DFT results

Formula	Symmetry	Case	observed	Theory	Remark	Result
chromium telluride (Cr₅Te₈)	C2/m	(001) in-plane biaxial strain of +2%	unstrained CrTe1.6 (alloy, C2/m): saturation moment per atom = 0.9231 μB (saturation magnetization)	DFT-LDA	-	magnetic moment per atom 0.6 μ_B/atom
HgPSe₂	R3̄m	-	-	GGA-PBEsol	-	theoretical bandgap energy 0.0 eV
lanthanum vanadium molybdenum nitride (La₂VMoN₄)	P6̄m2	-	-	PET-MAD-S 1.6 (machine-learned potential)	-	elastic stiffness constant C44 96.43 GPa; Poisson's ratio (Hill) 0.266; longitudinal wave velocity of the polycrystalline aggregate 6.487 km/s; polycrystalline shear wave velocity 3.663 km/s; elastic Debye temperature θ_D 523.2 K
tin zinc telluride (SnZnTe₂)	R3m	-	-	GGA-PBE	-	theoretical lowest direct bandgap 0.623 eV
ordered Ge₀.₅Si₀.₅O₂	Cmmm	-1.6% uniaxial deformation along [100]	-	GGA-PBEsol	-	low-frequency dielectric constant 12
tantalum oxide (Ta₂O₅)	Pmmn	-	Ta2O5 (Amm2): band gap = 4.0 eV (powder, diffuse reflectance)	PBE0	-	theoretical lowest direct bandgap 5.047 eV
ordered Zr₀.₅Ti₀.₅O₂	Pc	-	-	GGA-PBE	doubtful	conduction-band effective mass 2.01 m_0
CdPbTe2	P3m1	-	-	GGA-PBE	-	average volume per atom 42 Å³/atom
IrCo5	Cmmm	-2% uniaxial strain along [100]	-	GGA-PBEsol	-	theoretical bandgap energy 0.0 eV
SnSSe	-	sheet	-	PBE+D3(BJ)	-	theoretical lowest direct bandgap 1.397 eV
B2 NiZn	-	-1.2% uniaxial deformation along [001]	-	r²SCAN	-	electronic DOS in a window of about ±0.2 eV centered on the Fermi energy 0.556 states/eV per atom; average v_F 4.879 10⁵ m/s; uniaxial stress (tension positive) 0.031 GPa
ZnSiBi₂	R3m	-	-	GGA-PBE	-	formation energy per atom 0.3 eV/atom
Cu-Mn compound Cu₃Mn	Pmmm	-	-	GGA-PBEsol	not the ground state	average volume per atom 12 Å³/atom
AgCrP2Se6	C2	-	-	r2SCAN+rVV10	-	magnetic moment per atom 0.3 μ_B/atom
2H-GaP	-	+2.4% strain along the [112̄0] axis, no transverse cell relaxation	GaP (wurtzite, P63mc): band gap = 2.13 eV (nanostructure, 4 K)	GW (G₀W₀@PBEsol)	-	theoretical lowest direct bandgap 1.712 eV
WSSe	P6̄m2	-	-	r²SCAN	doubtful: it includes the strain energy of another functional's geometry	formation energy per atom -0.7 eV/atom
In5P4As	I-4	-	-	PET-OMAD-S+D3(BJ) (machine-learned potential)	-	average volume per atom 25 Å³/atom
silver copper selenide (AgCu₃Se₂)	R3̄m	-	-	PET-MAD-S 1.6 (machine-learned potential)	-	average volume per atom 17 Å³/atom
zinc sulfide (ZnS)	P3m1	-	ZnS (sphalerite, F-43m): band gap = 3.54 eV (298 K)	HSE06@PBE	-	theoretical bandgap energy 3.2 eV
ordered Al₀.₇₅Ga₀.₂₅P	P4̄3m	(111) in-plane biaxial strain of +0.8%	-	PET-OMat-S (machine-learned potential)	-	average volume per atom 21 Å³/atom
P2Se3	-	sheet, +2% uniaxial strain in its plane, at right angles to a shortest lattice vector, other dimensions held	-	HSEsol	-	theoretical bandgap energy 2.7 eV
ordered GaP₀.₂₅As₀.₂₅Sb₀.₅	I4̄	-	-	HSE06@PBE	-	theoretical bandgap energy 1.5 eV
trirutile MgTa₂O₆	-	12 GPa	-	GGA-PBEsol	without LO-TO splitting	highest Γ-point phonon frequency 930 cm-1
Ti-Au compound TiAu	Pm3̄m	using the TiPd cell parameters	unstrained TiAu (orthorhombic Pmma): ordered moment = 0.15 μB (for Ti, neutron diffraction)	GGA-PBE	-	electronic DOS in a window of about ±0.2 eV centered on the Fermi energy 1.350 states/eV per atom; average v_F 2.846 10⁵ m/s; spin polarisation near the Fermi level 23.73 %; largest atomic spin magnetic moment 0.499 Bohr magnetons